Computed values

Cd4S3Se (space group No. 47) by LDA => volume 20 Å³/atom
GaCuSTe (space group No. 9) by PBEsol => volume 22 Å³/atom
Ti-Ni-Co compound TiNiCo6 (space group No. 225) by PBEsol => volume 11 Å³/atom
tetragonal hafnium oxide by vdW-DF3-opt1 => volume 11 Å³/atom; vs expt.: HfO2 (P21/c): volume = 11.53 Å³/atom (diffraction)
ZrHf3Se4H8 (space group No. 160) by PBEsol => volume 12 Å³/atom
In3Te2 (indium telluride) (space group No. 166) by PET-MAD-S 1.6 (machine-learned potential) => volume 31 Å³/atom
Ti5NbC2 (titanium niobium carbide) (space group No. 6) by PET-MAD-S 1.6 (machine-learned potential) => volume 15 Å³/atom
Mg-Sc-Ni compound MgSc2Ni (space group No. 123) by PET-OMat-S (machine-learned potential) => volume 20 Å³/atom